First-principles data

| crystal | symmetry | system | functional | remark | result | measured |
|---|---|---|---|---|---|---|
| BaCaGe2O6 | Fm-3m | on the lattice of BaSrGe2O6 | MACE-MPA-0 (machine-learned potential) | - | lowest optical phonon at the zone centre (negative if imaginary) -140.4 cm⁻¹ | - |
| ordered NaMgP₀.₅Sb₀.₅ | #99 | - | PET-MAD-S 1.6 (machine-learned potential) | without LO-TO splitting | highest zone-center phonon frequency 320 cm-1 | - |
| C40 VSi₂ | - | under biaxial strain of +2% in the (112̄0) plane | r2SCAN meta-GGA | - | volume 12.9 Å³/atom | unstrained VSi2 (P6422): volume = 12.82 Å³/atom (diffraction) |
| cubic Li₃Sb | - | - | PET-MAD-S 1.6 (machine-learned potential) | - | volume 17.5 Å³/atom | volume = 17.75 Å³/atom (diffraction) |
| AgCuGa2O4 | P-6m2 | -3.6% biaxial strain in the (0001) plane | DFT (PBEsol) | - | lowest optical phonon at the zone centre (negative if imaginary) 44.68 cm⁻¹ | - |
| La₄Se₃SCl₄ | #6 | - | DFT (PBEsol) | - | longitudinal speed of sound in a polycrystal 4.559 km/s; transverse speed of sound in a polycrystal 2.445 km/s; elastic Debye temperature 282.1 K | - |
| ZnSiO₃ | #2 | - | HISS | - | calculated smallest direct gap 6.228 eV; hole mass (harmonic mean over directions) 2.201 m_e; shear modulus (Hill average) 32.86 GPa; Young's modulus (Hill average) 87.19 GPa; Poisson's ratio (Hill average) 0.327; longitudinal speed of sound in a polycrystal 5.820 km/s | - |
| RbMg₂BO₃Br₂ | #155 | - | SevenNet-l3i5 (machine-learned potential) | - | elastic constant C44 4.98 GPa; Poisson's ratio (Hill average) 0.286; longitudinal speed of sound in a polycrystal 3.659 km/s; transverse speed of sound in a polycrystal 2.003 km/s; elastic Debye temperature 226.6 K | - |
| L12 PtNi₃ | - | - | r²SCAN+SOC | - | density of states within about 0.2 eV of the Fermi level 1.258 states/eV per atom; largest spin moment on one atom 0.836 μB; largest orbital moment on one atom, in size 0.101 μB | - |
| LiCu₂Si | #225 | at 15 GPa | PET-OMAD-S (machine-learned potential) | - | shear modulus (Hill average) 71.70 GPa; Young's modulus (Hill average) 189.3 GPa; elastic constant C11 211.8 GPa; elastic constant C12 157.4 GPa; elastic constant C44 134.0 GPa; Poisson's ratio (Hill average) 0.320 | - |
| TaRhCo₄ | #216 | - | MACE-MPA-0 (machine-learned potential) | without LO-TO splitting | highest zone-center phonon frequency 301 cm-1 | - |
| KGeP | #186 | - | r2SCAN meta-GGA | - | hole mass (harmonic mean over directions) 0.400 m_e | - |
| Cd₄SnSe₅ | #139 | - | PET-MAD-S 1.6 (machine-learned potential) | - | lowest optical phonon at the zone centre (negative if imaginary) 32.56 cm⁻¹ | - |
| TaHfCN | #160 | - | PBEsol+SOC | - | density of states within about 0.2 eV of the Fermi level 0.297 states/eV per atom; mean Fermi velocity 7.508 10⁵ m/s | - |
| ordered Cd₀.₅Zn₀.₅S₀.₅Se₀.₅ | #156 | - | optB86b-vdW | - | formation energy -0.69 eV/atom | - |
| Zr₃In | #194 | - | HSE06 hybrid DFT | - | formation energy -0.26 eV/atom | - |